DFT results

TaVCrC in P-3m1 was studied in PET-OMat-S (machine-learned potential) (remark: without LO-TO splitting), where its highest optical phonon frequency at Γ equals 653 1/cm.
Within optB86b-vdW, CoRuH3 in Cmcm is found to have an electronic density of states near the Fermi level (within about 0.2 eV) of 0.735 states/eV per atom, a spin polarization near EF of -60.65 % and a maximum site-projected spin moment of 1.394 μB.
When unstrained InP (zincblende, F-43m) is measured, the highest zone-centre phonon is 308.2 cm⁻¹ (4.2 K, quoted from earlier work). InP in P63mc (on the lattice of InAs) was studied in PBEsol (remark: without LO-TO splitting), where its highest optical phonon frequency at Γ equals 284 1/cm.
Within PBE, LaReFeSi2 in Imma is found to have a total magnetic moment per atom of 0.04 μB per atom.
Zn2Sb2Te5 in P-3m1 was studied in PBE+D3(BJ), where its formation energy equals -0.15 eV/atom.
Experimentally, Al2ZnO4 (Fd-3m) has a static permittivity of 8.5 (spinel, ceramic, at microwave frequency). gahnite (Al2ZnO4) was studied in PBE, where its ε(0) equals 9.3.
Within LDA, MoTiTe4 in P-6m2 (applied [11-20]–[0001] shear of +4.5%) is found to have an electronic density of states near the Fermi level (within about 0.2 eV) of 0.360 states/eV per atom, a strain energy of 2.882 meV/atom and a shearing stress of 0.761 GPa.
Within PET-OMat-S (machine-learned potential), Co7Ti4Ge3Si3 in R3m (remark: without LO-TO splitting) is found to have a highest optical phonon frequency at Γ of 414 1/cm.
Within PBE+D3, GeSiO4 in P2_1 (-2.4% (100) biaxial strain) is found to have a hole effective mass mh* harmonically averaged over directions of 2.404 mₑ, a strain energy of 3.026 meV/atom and an average of the two in-plane principal stresses (tension taken as positive) of -1.503 GPa.
RuPBr in P-6m2 (under 1.5 GPa pressure) was studied in rVV10, where its volume equals 20.5 Å3/atom.
TiWO4 in Cmmm was studied in CHGNet 0.3.0 (machine-learned potential) (remark: doubtful: it relaxed to a cell whose proportions differ from the given one's by over 8%; without LO-TO splitting), where its highest optical phonon frequency at Γ equals 515 1/cm.
ZnV3ScO8 in Cc was studied in PBE+U, where its maximum site-projected spin moment equals 1.840 μB.
Within GW (G0W0 from PBE), YInGa2O6 in P-3m1 is found to have a theoretical direct band gap of 3.686 eV.
Ni2PtHfSi4 in Pm was studied in WC, where its electronic density of states near the Fermi level (within about 0.2 eV) equals 0.412 states/eV per atom.
TaAg in Cmmm was studied in TPSS, where its volume equals 17.4 Å3/atom.
In the lab, TiC (Fm-3m) shows a density of 4.9 g/cm³ (whisker). TiC in P6_3mc was studied in PBEsol, where its mass density equals 4.576 g/cm³, its mean NN distance equals 2.025 Å, its a equals 3.125 Å, its cell length c equals 15.41 Å and its mean distance between the titanium site and the 4 closest atoms equals 2.092 Å.
Experimentally, Co (Fm-3m) has a bulk modulus of 182 GPa (300 K). Co in Fm-3m was studied in PBE, where its bulk modulus equals 223 GPa.
Within LDA, ZrHfSi2O8 in I-4m2 (+1.5% (001) biaxial strain) is found to have a strain energy of 6.020 meV/atom and an average of the two in-plane principal stresses (tension taken as positive) of 5.910 GPa.
CdZnSe2 in R3m was studied in Stillinger-Weber (force field), where its GH equals 30.04 GPa, its isotropic Young's modulus in the Voigt–Reuss–Hill (VRH) scheme equals 77.27 GPa, its elastic constant C11 equals 112.5 GPa, its elastic constant C12 equals 43.00 GPa, its elastic constant C13 equals 34.60 GPa and its elastic constant C33 equals 95.82 GPa.
C15 W2Zr (+2.25% (001) biaxial strain) was studied in EAM (force field), where its strain energy equals 20.05 meV/atom and its average of the two in-plane principal stresses (tension taken as positive) equals 7.441 GPa.
AlCo2CuO4 in C2/m (-2% (001) biaxial strain) was studied in PBE, where its longest center-to-vertex distance in the Al coordination polyhedron equals 1.843 Å and its εzz (z normal to the (001) plane) equals 1.999 %.
Within HSE06, FeBiO2S in P4mm is found to have a total magnetic moment per atom of 0.00 μB per atom.
Within EAM (force field), NiPt2Co in Pmmm (+1.5% (100) biaxial strain) is found to have a strain energy of 5.073 meV/atom and an average of the two in-plane principal stresses (tension taken as positive) of 4.262 GPa.
α-Mg3Bi2 in P-3m1 was studied in r2SCAN, where its volume equals 27.8 Å3/atom.